compound; space group; case; method; volume [Å³/atom]; measured
ordered PbCdS1.5Se0.5; R-3m; -; DFT-PBEsol; 23.2; -
ZrGe; Fm-3m; -; rSCAN; 20.4; -
TiCu2Al; Fm-3m; +3% uniaxial strain along [110]; PET-OMat-S (machine-learned potential); 13.8; unstrained TiCu2Al (Fm-3m): volume 13.66 Å³/atom (diffraction)
Pt2 Rh1 Ta1; P4/mmm; -; DFT (LDA); 14.7; -
ordered In0.5Al0.5P; P3m1; -0.75% uniaxial strain parallel to [0001]; DFT (LDA); 22.2; -
BiSb3SeTe5; Pm; -; r2SCAN+D4+SOC; 32.7; -
Ag2 Be1 O4 Pb1; I-4; -; DFT-r2SCAN; 13.5; -
Au1 Ca2 Pd1; P4/mmm; -; OFR2; 22.0; -